tetragonal AgHf₂Sc₂ (I4/mmm) was studied in DFT-r2SCAN, where its Re εr at 633 nm wavelength equals -6.6 and its ε″(633 nm) equals 16.
Within DFT-r2SCAN, tetragonal AlNiRh₁₄ (P4/mmm) is found to have a volume magnetization μ0M of 0.16 T and a spin polarization at the Fermi level of 4 %.
monoclinic CaGe₂LaPd (C2/m) was studied in DFT-r2SCAN, where its DOS at the Fermi level equals 0.41 per eV per atom.
rhombohedral Au₂MgSr (R-3m) was studied in DFT-r2SCAN, where its plasma frequency equals 5.58 eV, its √⟨v_F²⟩ equals 8.39 ×10⁵ m/s, its product of electrical resistivity ρ and carrier mean free path λ equals 14.1 ×10⁻¹⁶ Ω m², its plasma frequency along the direction where it is lowest equals 3.86 eV, its largest principal plasma frequency equals 6.26 eV and its ρ × λ (best axis) equals 11.6 ×10⁻¹⁶ Ω m².
BaZrO3 (I4/mcm) was studied in DFT-HSE06, where its calculated direct gap Eg^dir equals 4.70 eV and its calculated energy gap including spin-orbit interaction equals 4.67 eV. In experiments on BaZrO3 (cubic perovskite, Pm-3m), the smallest direct gap is 4.86 eV (UV-visible transmittance) and the band gap is 5.3 eV.
tetragonal CuGa₄La₂Pd₃ (P-4m2) was studied in DFT-r2SCAN, where its imaginary dielectric function ε2 (interband only) at 0.5 eV equals 82, its imaginary dielectric function ε2 (interband only) at 0.75 eV equals 48, its imaginary dielectric function ε2 (interband only) at 1 eV equals 35, its imaginary dielectric function ε2 (interband only) at 1.25 eV equals 26, its imaginary dielectric function ε2 (interband only) at 1.5 eV equals 21 and its imaginary dielectric function ε2 (interband only) at 2 eV equals 13.
Within r2SCAN+U, triclinic BaCrF₈Sr₂ (P-1) is found to have a calculated band-gap energy of 3.22 eV.
Within DFT-r2SCAN, CaTi2O5 (Cmcm) (remark: elastically unstable) is found to have a theoretical density of 3.02 g/cc.
Na2Al2SeS3 (C2) was studied in DFT-r2SCAN, where its ΔE(VB1–VB2) equals 0.14 eV.
Within DFT-r2SCAN, orthorhombic Ga₅Ni₃Y₂ (Ibam) is found to have a DOS at the Fermi level of 0.44 per eV per atom.
Within r2SCAN shifted to the HSE06 gap with spin–orbit coupling, monoclinic BiCl₄Tl (C2/c) is found to have a long-wavelength index of refraction of 2.06, an optical dielectric constant of 4.26, an optical constant n at 589 nm of 2.17, a static electronic birefringence of 0.124, a birefringence at 589 nm of 0.145 and a reciprocal dispersive power of 12.
orthorhombic Cu₂MgO₄ (Cmcm) was studied in DFT-r2SCAN, where its pressure coefficient of the band gap dE_g/dP equals -3.1 meV/GPa, its calculated derivative of the band gap with respect to ln V equals 0.59 eV, its calculated logarithmic volume derivative of the minimum direct bandgap equals -0.12 eV, its logarithmic volume derivative of the magnetic moment equals 0.41 and its bulk modulus equals 186 GPa.
Within DFT-r2SCAN, Sc5Fe2Te2 (Cmcm) is found to have a DOS at the Fermi level of 0.43 per eV per atom.
Within r2SCAN+U+rVV10, tetragonal Cl₁₂MnRb₄Sb (P4/mmm) is found to have an electron density-of-states effective mass of 1.2 m0, a Nc at 300 K of 3.1e+19 per cm³, a separation between the lowest conduction band and the next one of the same spin of 0.25 eV, an effective hole mass of 7.0 m0, a DOS effective mass m*_DOS (holes) of 5.4 m0 and an effective valence band density of states (300 K) of 3.2e+20 per cm³.
tetragonal Ge₂Ni₉Si (P4/mmm) was studied in DFT-r2SCAN, where its per-atom electron population of the occupied Si(3p) states equals 3.0 and its centroid of the occupied Si 3p PDOS (EF = 0) equals -5.12 eV.
Within r2SCAN shifted to the HSE06 gap, orthorhombic Al₄GeS₇ (Pmn2₁) is found to have a long-wavelength index of refraction of 2.18, an optical dielectric constant of 4.74, an optical constant n at 589 nm of 2.27, a static electronic birefringence of 0.050, a birefringence at 589 nm of 0.058 and a reciprocal dispersive power of 17.
Within DFT-r2SCAN, hexagonal CuScZn (P-62m) is found to have a ρλ product along the least favorable axis of 15.8 ×10⁻¹⁶ Ω m².
Within r2SCAN+rVV10 shifted to the HSE06 gap, tetragonal AuFr₅O₂Po (P4/mmm) is found to have a long-wavelength index of refraction of 2.02, an optical dielectric constant of 4.07, an optical constant n at 589 nm of 2.15, a static electronic birefringence of 0.088, a birefringence at 589 nm of 0.124 and an absorption threshold for vertical transitions at α = 1 μm⁻¹ of 2.54 eV.
Within r2SCAN+U, rhombohedral MnNiO₈P₂ (R3) is found to have a mean atomic volume of 11.4 A^3/atom.
tetragonal FH₂KMg (P4/mmm) was studied in DFT-r2SCAN, where its mean Bader effective charge QB of K equals 0.82 e, its mean Bader effective charge QB of Mg equals 1.71 e, its mean Bader effective charge QB of H equals -0.80 e and its mean Bader effective charge QB of F equals -0.93 e.
Within DFT-r2SCAN, BaY2Pt9 (R-3m) is found to have a formation energy per atom of -0.91 eV/atom.
Within DFT-r2SCAN, cubic Ba₂O₆PtY (Fm-3m) is found to have an imaginary dielectric function ε2 (interband only) at 3 eV of 0.03 and an imaginary dielectric function ε2 (interband only) at 5 eV of 4.2.
Within r2SCAN+rVV10, Fr2SnBi2 (Ibam) is found to have an energy above hull (E_hull) of 2 meV/atom, a theoretical density of 6.48 g/cc and a SOC-corrected formation energy of -0.409 eV/atom.
Within r2SCAN+rVV10 shifted to the HSE06 gap, monoclinic AgNa₂Se₆Y₃ (C2/m) is found to have an index of refraction at 589 nm for light polarized perpendicular to the ab-plane of 2.54, a refractive index nb at 589 nm of 2.67 and a refractive index for 589 nm light polarised parallel to the a-axis of 2.67.
monoclinic AgO₆PuRh (C2/c) was studied in DFT-r2SCAN, where its formation energy per atom equals -1.46 eV/atom.
Within DFT-r2SCAN, tetragonal AlNbY (P4/nmm) is found to have an imaginary dielectric function ε2 (interband only) at 3 eV of 14 and an imaginary dielectric function ε2 (interband only) at 5 eV of 5.8.
tetragonal Eu₄Ir (I4₁/amd) was studied in DFT-r2SCAN, where its optical reflectivity R at 450 nm equals 45 %, its optical reflectivity R at 550 nm equals 44 %, its optical reflectivity R at 633 nm equals 48 % and its optical reflectivity R at 650 nm equals 50 %.
Within r2SCAN+rVV10, monoclinic Cs₄I₁₃OsPr₆ (C2/m) is found to have an electron mass 14° off the ab-plane normal of 2.9 m0, a me* (14° from [100]) of 5.3 m0 and an electron effective mass along [010] of 5.9 m0.
Within r2SCAN+U, tetragonal ordered AmZr₀.₅Ti₀.₅O₃ (I4/m) is found to have an EFG Vzz (Zr) of -0.03 ×10²¹ V/m², an EFG Vzz (Ti) of -0.10 ×10²¹ V/m², a ηQ(Ti) of 0.00, an absolute value of the nuclear quadrupole coupling constant of titanium of 0.625 MHz and a highest pure quadrupole resonance frequency of titanium of 0.134 MHz.
tetragonal BiTiZr₂ (P4/mmm) was studied in DFT-r2SCAN, where its absolute value of the nuclear quadrupole coupling constant of titanium equals 26.0 MHz, its highest pure quadrupole resonance frequency of titanium equals 5.57 MHz, its EFG Vzz (Bi) equals 16.0 ×10²¹ V/m², its ηQ(Bi) equals 0.00, its absolute value of the nuclear quadrupole coupling constant of bismuth equals 164 MHz and its highest pure quadrupole resonance frequency of bismuth equals 27.3 MHz.
monoclinic C₁₈H₁₀Cd₂N₄O₁₂ (C2/m) was studied in r2SCAN+rVV10 (remark: elastically unstable), where its theoretical density equals 2.44 g/cc.
orthorhombic Co₃P₂Pr (Pmmn) was studied in DFT-r2SCAN, where its total mag. moment w/o 4f contribution equals 1.3 μB per formula unit, its μ₀M (excl. 4f moments) equals 0.18 T and its Fermi-level spin polarization in percent (4f moments excluded) equals 32.